Benchmark for GdMgPt (P-62m)

### Net moment
| source | value | notes |
|---|---|---|
| r2SCAN | 2.523 μB/atom | calculated |
| PBE | 0 μB/atom | calculated |
| measured | 2.41 μB/atom | - |

### Volume
| source | value | notes |
|---|---|---|
| PBE | 21.95 Å³/atom | calculated |
| r2SCAN | 21.59 Å³/atom | calculated |
| measured | 21.44 Å³/atom | diffraction |